Calculations on Cs2In2(Te4O10)(TeO3)2 [P-1] (on the r2SCAN structure) with QSGW with the vertex yield a computed bandgap energy of 5.85 eV.

Calculations on TiFe [Pm-3m] with BEEF-vdW yield a K0 of 190 GPa.

In the lab, NH6AsO4 (I-42d) shows a = 7.702, c = 7.715 Å (diffraction). With r²SCAN+rVV10, we obtain for tetragonal ADA (NH6AsO4) a lattice parameter a of 7.577 Å and a c of 7.606 Å.

As measured, Zr (P63/mmc) has a C33 of 166 GPa (experimental value quoted from Landolt-Börnstein), a C44 of 33.4 GPa (experimental value quoted from Landolt-Börnstein) and a C66 of 35.3 GPa (α, single crystal, 298 K). Calculations on α-Zr with r²SCAN+rVV10 yield a C33 of 172 GPa, a C44 of 33.4 GPa and a C66 of 45.9 GPa.

In the lab, MnS (Fm-3m) shows a volume of 17.82 Å³/atom (diffraction). Calculations on α-MnS [Fm-3m] with rev-vdW-DF2 yield a volume per atom of 16.3 Å³/atom.

As measured, CdSiP2 (I-42d) has a formation enthalpy of -108.8 kJ/mol. Calculations on CdSiP2 chalcopyrite with MS2 yield an E_f of -0.20 eV/atom.

With vdW-DF-cx, we obtain for olivine Tm2ZnS4 an E_f of -1.76 eV/atom.

Measurements on ZrGeTe4 (Cmc21) find a = 3.979, b = 15.93, c = 10.996 Å (150 K, diffraction, on the paper's own axes). Calculations on ZrGeTe4 [Cmc21] with DFT (r2SCAN) yield a lattice parameter a of 4.028 Å and a cell length b of 16.781 Å.

Calculations on Na2Ti2As2O [I4/mmm] with vdW-DF2 yield a computed bandgap energy of 0.09 eV.

When OsSi (P213) is measured, the band gap is 0.34 eV (cubic). With B3LYP, we obtain for FeSi-type OsSi (on the r2SCAN structure) a computed bandgap energy of 1.49 eV.

Measurements on SnSe (Pnma) find a smallest direct gap of 1.07 eV (orthorhombic (GeS-type, Pnma), single crystal, 20 K, photoreflectance). Calculations on alpha-SnSe [Pnma] with r²SCAN0 yield a computed minimum direct energy gap of 2.45 eV.

With vdW-DF3-opt2, we obtain for scheelite ZrGeO4 a rigidity modulus μ of the isotropic aggregate of 91.5 GPa, an E_iso of 241 GPa, a polycrystalline Poisson's ratio ν of 0.315, a C11 of 397 GPa, a C12 of 170 GPa and a C13 of 132 GPa.